Computed values

* Bi₂Sr₃S₄Te₂ in R3̄m, No. 166: r2SCAN+D4 volume 29.7 Å^3/atom
* Pb3Si3C8 in R3m: MACE-MPA-0 (machine-learned potential) (remark: doubtful: it relaxed to a cell whose proportions differ from the given one's by over 8%) volume 13.0 Å^3/atom
* C₃H₂₀Cl₂N₂O₅Pt in P1̄, No. 2, at a pressure of 1.5 GPa: HSE06+D3(BJ) volume 8.3 Å^3/atom [measured: C3H20Cl2N2O5Pt (P-1) at ambient pressure: volume = 9.32 Å³/atom (150 K, diffraction)]
* Y₂CS in R3̄m, No. 166: r²SCAN volume 19.0 Å^3/atom